In experiments on Rb2AgVSe4 (Fddd), the volume is 30.71 Å³/atom (diffraction). When Rb2AgVSe4 (Fddd, orthorhombic) is calculated with r²SCAN+rVV10, the volume per atom is 30.3 Å^3/atom.
When Sc12Co2OsSi2Sb (Immm) is calculated with DFT-r2SCAN, the magnetization M is 0.00 μB/atom.
We ran r²SCAN+rVV10 on a Tl3Nb2Se4(0001) slab (R3m, rhombohedral) and found that its work function Φ is 3.48 eV.
We ran DFT-r2SCAN on Cr5Si2B6 (Amm2) and found that its volume per atom is 9.1 Å^3/atom.
We ran optB86b-vdW on BiO(NO3) (bismuthyl nitrate) (P2_1/c, monoclinic) and found that its formation enthalpy is -0.83 eV atom⁻¹.
We ran r²SCAN+rVV10, against HSE06's band edges on the hydrogen interstitial in CdI2-type germanium diiodide (P-3m1, trigonal) and found that its defect donor level below the conduction band edge is 1.49 eV, its energy of the defect's acceptor level (E_VBM = 0) is 1.09 eV and its depth ΔE of the deepest defect level from the closer of Ec and Ev is 1.09 eV.
We ran DFT-r2SCAN on a Zr37N38(02-21) slab (R-3, rhombohedral) and found that its work function Φ is 2.50 eV.
We ran DFT-r2SCAN on CdBe31Te32 (P-43m, cubic) and found that its calculated energy gap is 2.37 eV.
When PbCu16In8B7Se31Cl (P1, triclinic) is calculated with r²SCANh, the mass per unit volume is 5.78 g cm⁻³ and the formation energy ΔEcp relative to the most competing phases is 54 meV/atom.
When BiHf7Si7BO32 (Pmm2) is calculated with r²SCAN+rVV10, the formation enthalpy is -3.26 eV atom⁻¹.
When KYO2 (P63/mmc) is calculated with DFT-HSE06, the calculated energy gap is 5.72 eV.
We ran r²SCAN+rVV10 on K2YBiTe4 (P2/m, monoclinic) and found that its magnetization M is 0.00 μB/atom.
When MgNi2O4 (Imma, orthorhombic) (element: O, face: (1 0 1)) is calculated with r²SCAN+U, the surface V_O formation energy is 1.50 eV.
When Tl2Ni3Fe3Te6 (P-6, hexagonal) is calculated with DFT-r2SCAN, the formation enthalpy is -0.17 eV atom⁻¹.
We ran DFT-r2SCAN on SrYCu4 (C2/m, monoclinic) and found that its volume per atom is 19.2 Å^3/atom.
We ran r²SCAN+rVV10 on LiYS2 (C2/m, monoclinic) and found that its elastic shear modulus is 37 GPa and its Young's modulus (Y) is 91 GPa.
We ran DFT-r2SCAN on a Th2O2S(10-13) slab (P-3m1, trigonal) and found that its specific surface energy is 0.97 J m⁻².
We ran DFT-HSE06 on Sr9Ta5TeO24 (P1, triclinic) and found that its volume per atom is 15.7 Å^3/atom.
We ran DFT-r2SCAN on the neutral copper vacancy in I-copper tungsten sulfide and found that its change in net spin moment caused by a single vacancy is 0.00 Bohr magnetons.
When CsSc2SbTe2 (P-3m1) is calculated with DFT-r2SCAN, the calculated lowest direct bandgap is 0.91 eV.
When Ba15AgW7ReO40 (Cm, monoclinic) is calculated with DFT-HSE06, the volume per atom is 15.3 Å^3/atom.
We ran DFT-r2SCAN on MoGaAl (Amm2) and found that its magnetization M is 0.00 μB/atom.
We ran DFT-HSE06 on Pb4La2SnTe9 (C2/m, monoclinic) and found that its calculated energy gap is 0.00 eV.
We ran DFT-HSE06 on Li3Ba3CuZnGe2SiS12 (P1, triclinic) and found that its calculated lowest direct bandgap is 3.56 eV.